Computed values

hexagonal As1 Cu1 Li2 [P6_3/mmc] by DFT (r2SCAN) => mean atomic volume 14.8 Å^3/atom
1T-NbTe2 by r²SCAN+D4 => mean atomic volume 27.6 Å^3/atom [measured: NbTe2 (C2/m): volume 26.20 Å³/atom (diffraction)]
rhombohedral Na8 O18 Si7 [R-3m] by r²SCAN+rVV10 => mean atomic volume 11.1 Å^3/atom
monoclinic I4 Li1 Mn1 [P2_1/c] by r²SCAN+rVV10 => mean atomic volume 32.3 Å^3/atom
orthorhombic Ba4 Bi1 Fe1 O8 [Cmmm] by DFT (r2SCAN) => mean atomic volume 16.4 Å^3/atom
tetragonal Cr1 Mo4 [I4/m] by DFT (r2SCAN) => mean atomic volume 15.0 Å^3/atom
trigonal H2 O6 P2 Zr1 [P-3m1] by r²SCAN+D4 => mean atomic volume 12.6 Å^3/atom [measured: volume 12.89 Å³/atom (diffraction)]
orthorhombic K2 Te2 Zn1 [Ibam] by HSE06+D3 => mean atomic volume 33.1 Å^3/atom